1. silicon carbide (Imm2, no. 44), neutral V(Si) center, 32-atom supercell at +2.25% (110) epitaxial strain: GGA-PBE mean outward relaxation of the nearest neighbours around the defect 0.216 angstrom, maximum host-atom displacement 0.245 angstrom
2. BaTeS₂ (P-42₁m, no. 113), (100) surface, 3.6-Å-thick slab: HSE06@PBE theoretical energy band gap 1.8 eV
3. ReRu₃ (P6₃/mmc, no. 194), (0001) surface, 8.6-Å-thick slab: optB88-vdW (remark: doubtful: it includes the strain energy of another functional's geometry) specific surface energy 3.0 J/m2
4. Fe₃Ge₂ (P-6m2, no. 187): GGA-PBEsol D(E) averaged from about 0.4 eV below to about 0.4 eV above EF 0.811 states/eV per atom, spin polarisation near the Fermi level -30.44 %, highest spin moment of any atom 2.021 μB
5. PbCd5Se2S3Te (Cm): GGA-PBE CBM effective mass 0.30 m_0
6. Ti₄Fe₅CoGa₂ (Amm2, no. 38): GGA-PBE (remark: doubtful) D(E) averaged from about 0.4 eV below to about 0.4 eV above EF 0.833 states/eV per atom, spin polarisation near the Fermi level -3.84 %, highest spin moment of any atom 1.775 μB, mixing energy relative to Ti₂Fe₃Ga and Ti₂Co₃Ga in the P63/mmc structure 3.920 meV atom⁻¹
7. ordered Hf₀.₅Ti₀.₅Ge (Amm2, no. 38), (010) surface, 5.7-Å-thick slab: PET-OMat-S (machine-learned potential) specific surface energy 1.5 J/m2
8. Li₄Sr₃PbN₄ (I-42m, no. 121): GGA-PBE ρ 4.251 g/cm3, mean nearest-neighbor separation 2.183 angstrom, lattice parameter a 5.525 angstrom, unit cell dimension c 14.18 angstrom, mean interatomic distance between strontium and its 4 nearest neighbouring atoms 2.620 angstrom, mean interatomic distance between lead and its 4 nearest neighbouring atoms 2.691 angstrom
9. SnPbGe₂Si₂ (Cm, no. 8): MACE-MPA-0 (machine-learned potential) E_f 0.2 eV per atom
10. Hf₃Se₅Te (R3, no. 146): PBE+D3(BJ) (remark: doubtful: the gap is so narrow that the bands may be crossed or inverted) theoretical minimum vertical band gap 0.921 eV
11. BaSrHf2O6 (Cmmm), Fe substituting for Hf, 25% Fe: r²SCAN lattice parameter a 8.137 angstrom, unit-cell parameter b 8.216 angstrom, unit cell dimension c 4.084 angstrom, average distance from the impurity site to the 6 nearest atoms 1.985 angstrom, ΔV_atom/V_atom -3.989 %
12. rhombohedral antimony (R-3m, no. 166), (0001) surface, 14.7-Å-thick slab: GGA-PBEsol specific surface energy 0.3 J/m2
13. WMoSi4 (Cmmm): GGA-PBEsol E_f -0.5 eV per atom
14. ZrPtSe₂Te₂ (Pm, no. 6): PBE+D3(BJ) lattice parameter a 5.875 angstrom, unit-cell parameter b 3.849 angstrom, unit cell dimension c 6.387 angstrom, ρ 8.044 g/cm3, mean nearest-neighbor separation 2.617 angstrom, cell angle beta (conventional cell) 91.54 deg
15. ordered InAs₀.₅P₀.₅ (P3m1, no. 156), Cd(In) center (next to 1 As and 3 P), 1 out of 18: PBEsol+D3(BJ) (remark: doubtful: it includes the strain energy of another functional's geometry) energy of substitution 0.8 eV
16. diiridium phosphide, slab cut parallel to the (111) plane, ca. 10 Å thick: optB88-vdW electron work function 5.3 eV
17. ordered Sb₂Se₀.₅S₂.₅, two-dimensional (2D) nanosheet: PBEsol+D3(BJ) (remark: doubtful: it includes the strain energy of another functional's geometry) mixing enthalpy ΔH_mix with respect to Sb₂S₃ and Sb₂Se₃ in the same 2D structure 0.114 meV atom⁻¹
18. In2GaB2AlAs6 (Cm): GGA-PBEsol volume 21 Å^3/atom
19. bcc cobalt: GGA-PBEsol volume 11 Å^3/atom [experiment: Co (Fm-3m): volume = 11.17 Å³/atom (diffraction)]
20. GaAlNAs (P3m1, no. 156), neutral V(Ga) center (4-fold site), 32-site supercell: GGA-PBEsol mean outward relaxation of the nearest neighbours around the defect -0.369 angstrom, maximum host-atom displacement 0.415 angstrom
21. Te2S (C2): PBE+D3 hole effective mass mh* harmonically averaged over directions 0.179 m_0
22. AuGaO₃ (Cc, no. 9): GGA-PBEsol shortest interatomic distance d_min 1.894 angstrom
23. ordered Hf₀.₅Zr₀.₅Si, slab cut parallel to the (010) plane, thickness: approx. 11 Å, indexing: ordered cell: GGA-PBE theoretical energy band gap 0.0 eV
24. CZTS (I-4, no. 82), vanadium substituting for Sn, 1 out of 4: r²SCAN net magnetic moment of the simulation cell (spin only) 1.002 μB, highest spin moment of any atom 1.492 μB